Simulation summary

formula; symmetry; case; experimental value; theory; remark; result
Re-Ir compound Re3Ir; I4/mmm, tetragonal; point defect Vac_{Ir}⁰, 32 atoms per supercell; -; r2SCAN; -; "mean outward shift of the defect site's first shell of neighbours -0.048 Å; largest shift of a host atom 0.071 Å"
CdZn4Te5; I-4m2; (100) surface, 8.9 Å film; -; PBE; -; surface energy 0.22 J/m²
ordered Hf0.5Ti0.5O2; I41/a, tetragonal; -; -; PBEsol; -; volume 10.4 Å³ per atom
Co-Ni compound CoNi3; P63/mmc, hexagonal; (0001) surface plane, 6.0 Å thin film; -; WC; -; "density of states within about 0.2 eV of the Fermi level 1.469 states/eV per atom; spin polarisation near the Fermi level -74.71 %; largest spin moment on one atom 1.880 μB"
hcp Cu(0001) slab; -; 10.5 Å thin film; -; r2SCAN; doubtful; density of states within about 0.2 eV of the Fermi level 0.342 states/eV per atom
strontium copper iron oxide (Sr3CuFe2O6); P4/mmm, tetragonal; point defect Vac_{O}⁰ (next to 2 Fe), 48 atoms per supercell; -; PBEsol; -; "mean outward shift of the defect site's first shell of neighbours 0.035 Å; largest shift of a host atom 0.097 Å"
ordered Mg0.5Zn0.5O(010) slab; Pmc21, orthorhombic; 11.2 Å thin film; -; r2SCAN; -; electron affinity 2.97 eV
Co-Pd compound Co2Pd; P-3m1, trigonal; biaxial ε∥ = -1% in (0001) ∥ {111}_cubic; -; PBEsol; -; "lattice constant a 2.562 Å; lattice constant c 6.245 Å"
ordered Hf0.5Ti0.5WO4; Pmmm, orthorhombic; -; -; PET-OMat-S (machine-learned potential); doubtful: it relaxed to a cell whose proportions differ from the given one's by over 8%; volume 12.1 Å³ per atom
ordered FeGe0.5Si0.5; P21, monoclinic; -; -; PET-OMat-S (machine-learned potential); without LO-TO splitting; highest zone-center phonon 428 cm⁻¹
As2Se2S; -; nanosheet; -; HSE06@PBE; -; electron affinity 3.45 eV
monoclinic MoTe2; -; nanosheet, 2L; MoTe2 (1T' (monoclinic), P21/m): work function 4.5 eV (film, UPS); LDA; -; work function 4.67 eV
theta-Al2O3; C2/m; -; volume 9.37 Å³/atom (diffraction); PBE; -; volume 9.7 Å³ per atom
cobalt iridium silicide (CoIrSi4); P4/mmm, tetragonal; (101) surface plane, 9.6 Å thin film; -; vdW-DF; doubtful: it includes the strain energy of another functional's geometry; surface energy 1.13 J/m²
rutile VO2(100) slab; P42/mnm, tetragonal; 13.7 Å thin film; VO2 (P21/c): work function 4.81 eV; PBE; -; work function 5.78 eV
ordered InGa0.5Al0.5O3; P-6m2, hexagonal; point defect Vac_{O}⁰ (next to 3 Ga), 30 atoms per supercell; -; HSE06@PBE; -; "calculated widest gap near the Fermi level 2.436 eV; calculated gap between filled and empty levels 2.436 eV"
SiGe; Pmma; (100) surface, 5.9 Å film, hydrogen-capped; Si0.5Ge0.5 (alloy, amorphous): optical gap 1.43 eV (film, hydrogenated a-Si,Ge:H, about 50 at.% Ge, magnetron sputtered, Tauc plot); PBE; -; calculated band gap 1.56 eV
ordered In0.4Ga0.6As(11-20) slab; R3m, rhombohedral; 8.2 Å thin film; In0.4Ga0.6As (alloy, F-43m): band gap 0.9 eV (polycrystal, direct, n-type, extrapolated to 0 K, optical absorption); PBE; -; calculated band gap 1.08 eV
ordered Sc0.75Al0.25N; Cmmm, orthorhombic; point defect Vac_{Al}⁰, 32 atoms per supercell; -; r2SCANh; doubtful: the moment doesn't fit the electron count, so bands are partly filled on this k-mesh; "calculated widest gap near the Fermi level 0.909 eV; calculated gap between filled and empty levels 0.000 eV; net spin moment of the cell 0.750 μB; largest spin moment on one atom 0.095 μB"
beta-PbO; -; point defect Cu_{i}⁰, 32 atoms per supercell; -; rVV10; -; largest shift of a host atom 0.299 Å
sodium lithium gallium hydride (NaLiGaH2); I4mm, tetragonal; point defect Zn_{Ga}, 1/5 substitution; -; LDA; -; substitution energy 0.45 eV
Pd6Ge2Si; P-62m; -; -; MACE-MPA-0 (machine-learned potential); -; formation energy -0.61 eV per atom
Mn-V-Bi compound MnVBi2; P-3m1, trigonal; (11-20) surface plane, 4.2 Å thin film; -; PBE; -; surface energy 0.49 J/m²
MoSeTe; P-6m2, hexagonal; point defect P_{Se}, 25% P doping, -2.4% biaxial strain in the (0001) plane; -; LDA; -; calculated gap between filled and empty levels 0.000 eV